{"compound": "CdSnO2", "space_group": "Pm", "method": "r2SCAN0", "calculated widest band gap in the vicinity of the Fermi level [eV]": 1.816, "calculated gap between the highest occupied and lowest unoccupied levels [eV]": 1.816}
{"compound": "RbKAgP", "space_group": "Amm2, no. 38", "method": "optB88-vdW", "calculated widest band gap in the vicinity of the Fermi level [eV]": 1.148, "calculated gap between the highest occupied and lowest unoccupied levels [eV]": 1.148}
{"compound": "AgInSe2", "space_group": "R-3m, no. 166", "method": "HSE06 hybrid DFT", "calculated widest band gap in the vicinity of the Fermi level [eV]": 0.280, "calculated gap between the highest occupied and lowest unoccupied levels [eV]": 0.280, "experiment": "AgInSe2 (chalcopyrite, I-42d): band gap = 1.24 eV (direct)"}
{"compound": "CsK4CuO2Se", "space_group": "P4/mmm, no. 123", "system": "fluorine at the oxygen position (F_O), 1 in 8", "method": "HSE06+SOC", "calculated widest band gap in the vicinity of the Fermi level [eV]": 1.764, "M_tot per cell [Bohr magnetons]": 0.998, "max. atomic spin moment ms [Bohr magnetons]": 0.118, "largest orbital moment magnitude on any atom [Bohr magnetons]": 0.000}
{"compound": "InGa3N4", "space_group": "Pmm2", "system": "P substituting for N (next to 2 Ga and 2 In), 1 in 16", "method": "HSE06 hybrid DFT", "calculated widest band gap in the vicinity of the Fermi level [eV]": 1.485, "calculated gap between the highest occupied and lowest unoccupied levels [eV]": 1.485, "experiment": "InGa3N4 (alloy, P63mc): band gap = 2.55 eV (film, 105 nm, 295 K, optical transmission)"}
{"compound": "Mg3CdZn4O8", "space_group": "C2, no. 5", "system": "aluminum at the zinc position (Al_Zn) (site 2 of 3), 25% Al", "method": "r2SCAN meta-GGA", "calculated widest band gap in the vicinity of the Fermi level [eV]": 1.960, "calculated gap between the highest occupied and lowest unoccupied levels [eV]": 0.000}
{"compound": "KMgCuS2", "space_group": "P2/c", "system": "neutral Mg vacancy, 40-atom cell", "method": "HSE06 hybrid DFT", "remark": "doubtful: a hybrid seldom loses a moment, so this one has probably kept a false state from its start", "calculated widest band gap in the vicinity of the Fermi level [eV]": 2.671, "calculated gap between the highest occupied and lowest unoccupied levels [eV]": 0.554, "M_tot per cell [Bohr magnetons]": 0.000, "max. atomic spin moment ms [Bohr magnetons]": 0.407}
{"compound": "LaCuO2", "space_group": "P6_3/mmc, no. 194", "system": "cobalt at the copper position (Co_Cu), 1 in 8", "method": "DD-RSH-CAM", "calculated widest band gap in the vicinity of the Fermi level [eV]": 2.754, "calculated gap between the highest occupied and lowest unoccupied levels [eV]": 2.754, "M_tot per cell [Bohr magnetons]": 2, "max. atomic spin moment ms [Bohr magnetons]": 2.280}
{"compound": "SrSnO3", "space_group": "C2221", "system": "neutral O vacancy (site 3 of 4), 40-atom cell", "method": "DD-r2SCANH", "calculated widest band gap in the vicinity of the Fermi level [eV]": 2.628, "calculated gap between the highest occupied and lowest unoccupied levels [eV]": 2.628, "experiment": "undoped SrSnO3 (orthorhombic, Pnma): optical gap = 3.88 eV (powder, UV-Vis reflectance)"}
{"compound": "HfAt4", "space_group": "P-1", "method": "HISS", "calculated widest band gap in the vicinity of the Fermi level [eV]": 2.734, "calculated gap between the highest occupied and lowest unoccupied levels [eV]": 2.734}
{"compound": "CaGeP2O8", "space_group": "C2/c, no. 15", "system": "bismuth at the germanium position (Bi_Ge), 1 in 4", "method": "HSE06 hybrid DFT", "calculated widest band gap in the vicinity of the Fermi level [eV]": 3.428, "calculated gap between the highest occupied and lowest unoccupied levels [eV]": 1.151, "M_tot per cell [Bohr magnetons]": 1, "max. atomic spin moment ms [Bohr magnetons]": 0.184}
{"compound": "PdSe6Br2", "space_group": "P-1", "system": "neutral Br vacancy, 27-atom cell", "method": "ωB97X", "calculated widest band gap in the vicinity of the Fermi level [eV]": 5.633, "calculated gap between the highest occupied and lowest unoccupied levels [eV]": 5.633, "M_tot per cell [Bohr magnetons]": 1, "max. atomic spin moment ms [Bohr magnetons]": 0.656}
{"compound": "HfSn4S2Se8", "space_group": "P3m1, no. 156", "system": "lead at the tin position (Pb_Sn) (site 2 of 4), 1 in 12", "method": "vdW-DF2", "calculated widest band gap in the vicinity of the Fermi level [eV]": 0.221, "calculated gap between the highest occupied and lowest unoccupied levels [eV]": 0.221}
{"compound": "Cs2SiF6", "space_group": "Fm-3m, no. 225", "system": "antimony at the silicon position (Sb_Si), 1 in 4", "method": "DFT (PBEsol)", "remark": "doubtful", "calculated widest band gap in the vicinity of the Fermi level [eV]": 3.501}
{"compound": "InGaAs2", "space_group": "P-4m2", "system": "neutral In-on-Ga antisite, 32-atom cell", "method": "HSE06 hybrid DFT", "calculated widest band gap in the vicinity of the Fermi level [eV]": 0.723, "calculated gap between the highest occupied and lowest unoccupied levels [eV]": 0.723, "experiment": "Ga0.5In0.5As (alloy): band gap = 0.8 eV (polycrystal, 100 K, direct, n = 5e16 to 2.5e18 cm-3, photoconductivity)"}
{"compound": "Zn3GeTe2F6", "space_group": "C2, no. 5", "system": "neutral fluorine vacancy (V_F) (site 3 of 3), 36-atom cell", "method": "HSE06 hybrid DFT", "calculated widest band gap in the vicinity of the Fermi level [eV]": 1.756, "calculated gap between the highest occupied and lowest unoccupied levels [eV]": 1.756, "M_tot per cell [Bohr magnetons]": 1, "max. atomic spin moment ms [Bohr magnetons]": 0.182}
{"compound": "Rb3PtH5", "space_group": "P4/mbm, no. 127", "system": "neutral rubidium interstitial (Rb_i), 36-atom cell", "method": "HSE06 hybrid DFT", "calculated widest band gap in the vicinity of the Fermi level [eV]": 3.410, "calculated gap between the highest occupied and lowest unoccupied levels [eV]": 0.000}
{"compound": "CsCuSe", "space_group": "Cmcm", "system": "neutral Se vacancy, 36-atom cell", "method": "HSE06 hybrid DFT", "calculated widest band gap in the vicinity of the Fermi level [eV]": 2.023, "calculated gap between the highest occupied and lowest unoccupied levels [eV]": 2.023}
{"compound": "KLi2As", "space_group": "R-3m, no. 166", "system": "selenium at the arsenic position (Se_As), 1 in 16", "method": "DFT (PBEsol)", "calculated widest band gap in the vicinity of the Fermi level [eV]": 0.372, "calculated gap between the highest occupied and lowest unoccupied levels [eV]": 0.000}
{"compound": "Ba2In2O5", "space_group": "C2/c", "system": "Ge substituting for In, 1 in 8", "method": "HSE06 hybrid DFT", "calculated widest band gap in the vicinity of the Fermi level [eV]": 1.739, "calculated gap between the highest occupied and lowest unoccupied levels [eV]": 0.000, "experiment": "Ba2In2O5 (Ima2): optical gap = 2.94 eV (at an unstated temperature, by diffuse reflectance spectroscopy, on a polycrystal)"}
{"compound": "pyrite-type SnO2", "system": "zinc at the tin position (Zn_Sn), 1 in 16", "method": "HSE06 hybrid DFT", "calculated widest band gap in the vicinity of the Fermi level [eV]": 1.909, "calculated gap between the highest occupied and lowest unoccupied levels [eV]": 0.561, "M_tot per cell [Bohr magnetons]": 2, "max. atomic spin moment ms [Bohr magnetons]": 0.240, "experiment": "undoped SnO2 (P42/mnm): band gap = 3.6 eV (bulk)"}
{"compound": "BeAg2SiS4", "space_group": "I-4, no. 82", "system": "tin at the silicon position (Sn_Si), 1 in 5", "method": "HISS", "calculated widest band gap in the vicinity of the Fermi level [eV]": 3.607, "calculated gap between the highest occupied and lowest unoccupied levels [eV]": 3.607}
{"compound": "Ga2PAs", "space_group": "P2_1/m, no. 11", "system": "neutral arsenic vacancy (V_As), 32-atom cell", "method": "HSE06 hybrid DFT", "calculated widest band gap in the vicinity of the Fermi level [eV]": 0.480, "calculated gap between the highest occupied and lowest unoccupied levels [eV]": 0.000, "experiment": "undoped Ga2PAs (alloy, F-43m): band gap = 2.0 eV (300 K)"}
{"compound": "Ba2WO5", "space_group": "Pnma, no. 62", "system": "molybdenum at the tungsten position (Mo_W), 1 in 4", "method": "HSE06 hybrid DFT", "calculated widest band gap in the vicinity of the Fermi level [eV]": 3.780, "calculated gap between the highest occupied and lowest unoccupied levels [eV]": 3.780, "experiment": "undoped Ba2WO5 (Pnma): band gap = 3.9 eV (powder, UV-vis diffuse reflectance)"}
{"compound": "MgLa2SiO6", "space_group": "R-3, no. 148", "system": "gallium at the silicon position (Ga_Si), 1 in 4", "method": "PBEsol+D3(BJ)", "remark": "doubtful: the moment doesn't fit the electron count, so bands are partly filled on this k-mesh", "calculated widest band gap in the vicinity of the Fermi level [eV]": 4.074, "calculated gap between the highest occupied and lowest unoccupied levels [eV]": 0.000}
{"compound": "RbK2BiI6", "space_group": "R3, no. 146", "system": "indium at the bismuth position (In_Bi), 1 in 4", "method": "HSE06 hybrid DFT", "calculated widest band gap in the vicinity of the Fermi level [eV]": 2.966, "calculated gap between the highest occupied and lowest unoccupied levels [eV]": 2.966}
{"compound": "Lu2Si2O7", "space_group": "P2_1/m, no. 11", "system": "neutral oxygen vacancy (V_O) (site 1 of 5), 44-atom cell", "method": "MS1", "calculated widest band gap in the vicinity of the Fermi level [eV]": 4.117, "calculated gap between the highest occupied and lowest unoccupied levels [eV]": 4.117, "experiment": "undoped Lu2Si2O7 (C2/m): optical gap = 7.15 eV (10 K, exciton peak in synchrotron VUV luminescence excitation)"}
{"compound": "rhombohedral LaAlO3", "space_group": "R-3c, no. 167", "system": "potassium at the lanthanum position (K_La), 1 in 8", "method": "HSE06 hybrid DFT", "calculated widest band gap in the vicinity of the Fermi level [eV]": 5.279, "calculated gap between the highest occupied and lowest unoccupied levels [eV]": 0.000, "experiment": "undoped LaAlO3 (perovskite, R-3c): band gap = 5.6 eV"}
{"compound": "CsGdS2", "space_group": "R-3m, no. 166", "method": "HISS", "calculated widest band gap in the vicinity of the Fermi level [eV]": 3.143, "calculated gap between the highest occupied and lowest unoccupied levels [eV]": 3.143, "max. atomic spin moment ms [Bohr magnetons]": 7.014}
{"compound": "Cd4Hg3Te7", "space_group": "Cm, no. 8", "system": "sulfur at the tellurium position (S_Te) (site 1 of 7), 1 in 21", "method": "HISS", "calculated widest band gap in the vicinity of the Fermi level [eV]": 0.936, "calculated gap between the highest occupied and lowest unoccupied levels [eV]": 0.936}
{"compound": "Cd2InSbO6", "space_group": "R3", "system": "neutral O interstitial, 30-atom cell", "method": "HSE06 hybrid DFT", "calculated widest band gap in the vicinity of the Fermi level [eV]": 2.459, "calculated gap between the highest occupied and lowest unoccupied levels [eV]": 2.459}
{"compound": "scheelite-type YVO4", "space_group": "I41/a", "method": "evGW0@r2SCAN", "calculated widest band gap in the vicinity of the Fermi level [eV]": 5.459, "calculated gap between the highest occupied and lowest unoccupied levels [eV]": 5.459, "experiment": "YVO4 (zircon, I41/amd): band gap = 3.8 eV (single crystal, optical absorption and reflectance)"}